compound, symmetry, system, experiment, theory, remark, result
Mo₂Ti₂C₃, "R3m, no. 160", -, -, DFT (r2SCAN), -, density of states within about 0.2 eV of the Fermi level 0.554 states/eV per atom
SrB₆, "Pm3̄m, no. 221", -1.5% uniaxial strain along [110], -, DFT (PBEsol), -, "energy relative to the unstrained cell 1.621 meV/atom; uniaxial stress, positive in tension -3.312 GPa"
PtSrF₆, "Fm3̄m, no. 225", +4.5% biaxial strain in the (001) plane, -, DFT (PBEsol), doubtful, mean electron effective mass 1.74 m_e
Zn₆SSe₂Te₃, "Pm, no. 6", -1.5% biaxial strain in the (001) plane, -, DFT (PBEsol), -, lattice constant a 6.999 Å; lattice constant b 4.053 Å; lattice constant c 10.14 Å; density 5.571 g/cm³; mean distance to the nearest neighbour 2.436 Å; shortest distance from Te to its first shell of neighbours 2.567 Å
C₈H₆O₄S₂W, "P1̄, no. 2", at 1 GPa, "C8H6O4S2W (P-1): a = 6.878, b = 7.6, c = 12.318 Å (single crystal, 100 K, single-crystal X-ray diffraction, on the paper's own axes)", HSE06+D3, -, lattice constant a 6.710 Å; lattice constant b 7.350 Å; lattice constant c 12.00 Å; density 2.614 g/cm³; mean distance to the nearest neighbour 1.240 Å; shortest distance from O to its first shell of neighbours 1.145 Å
Cu₂Mg₂Sr, "I4/mmm, no. 139", -, -, hybrid DFT (HSE06), -, lowest optical phonon at the zone centre (negative if imaginary) 100.1 cm⁻¹
C₄H₂₀Cl₆Ir₂O₆, "P1̄, no. 2", +3% uniaxial strain along [100], -, r2SCAN+D3(BJ), doubtful, hole mass (harmonic mean over directions) 7.573 m_e
CoLa₂CaO₆, "R3̄, no. 148", -, -, DFT (PBEsol), -, formation energy -2.66 eV/atom
Sn₂W, "Fddd, no. 70", -, -, optB88-vdW, doubtful: it includes the strain energy of another functional's geometry, formation energy 0.22 eV/atom
TaRbCs₂S₂Se₂, "Cmm2, no. 35", -, -, hybrid DFT (HSE06), -, density 4.063 g/cm³; mean distance to the nearest neighbour 2.741 Å; lattice constant a 10.58 Å; lattice constant b 13.10 Å; lattice constant c 8.893 Å
Zr₃N, "P6₃22, no. 182", -, -, DFT (r2SCAN), -, density 6.522 g/cm³; mean distance to the nearest neighbour 2.267 Å; lattice constant a 5.665 Å; lattice constant c 5.270 Å; mean distance from the N site to its 6 nearest neighbours 2.267 Å
CdClI, "P2₁/m, no. 11", +1.2% uniaxial strain along [001], -, r2SCAN+D3(BJ), -, volume 31.7 Å³/atom